DFT results

- Sr$_2$VSnS$_6$ (P$\bar{3}$m1), at 3 GPa: PET-OMat-S (machine-learned potential) volume 22.1 Å³/atom
- Li2Be2CS (P4mm): DFT-PBE lattice constant a 3.301 Å, lattice constant c 5.680 Å, density 2.038 g/cm³, mean distance to the nearest neighbour 2.082 Å
- ordered NbS$_{0.5}$Se$_{1.5}$, 2D sheet, using the Mo$_2$SSe$_3$ cell parameters: DFT-PBEsol mean distance to the nearest neighbour 2.491 Å, height between the outermost atoms 3.526 Å, mean distance from the Nb site to its 6 nearest neighbours 2.529 Å
- ScSbSe2Te, sheet, +0.5% biaxial strain in its plane: DFT-PBE (remark: doubtful) ionization potential 6.05 eV
- GST-225 (Cm): DFT-PBEsol shortest distance from Ge to its first shell of neighbours 2.755 Å, longest distance from Ge to its first shell of neighbours 3.177 Å
- CdHgZnSe$_3$ (Imm2): HSE06@PBE computed band gap 0.97 eV
- 2H-elemental silver, (11$\bar{2}$0) plane strained biaxially by -0.75%: EAM (force field) energy relative to the unstrained cell 0.907 meV/atom, mean in-plane stress, positive in tension -1.109 GPa
- T2-MgAl$_2$C$_2$ (P$\bar{3}$m1): DFT-HSE06 computed band gap 2.52 eV
- ordered Mo$_{0.5}$W$_{0.5}$N (P$\bar{3}$m1), uniaxial strain ε = -2.4% along [0001]: DFT (LDA) density of states within about 0.2 eV of the Fermi level 0.432 states/eV per atom, mean Fermi velocity 7.272 10⁵ m/s
- ordered InP$_{0.5}$As$_{0.5}$ (P$\bar{4}$m2), at 2 GPa: GFN1-xTB (tight binding) volume 26.4 Å³/atom
- cadmium(II) oxide (P4$_2$/mnm): r2SCAN+D3(BJ)-ATM computed smallest direct gap 0.184 eV [measured: CdO (rock salt, Fm-3m): smallest direct gap 2.3 eV]
- elemental iron (Fm$\bar{3}$m): DFT-r2SCAN (remark: doubtful) volume 9.9 Å³/atom [measured: volume 11.58 Å³/atom (diffraction)]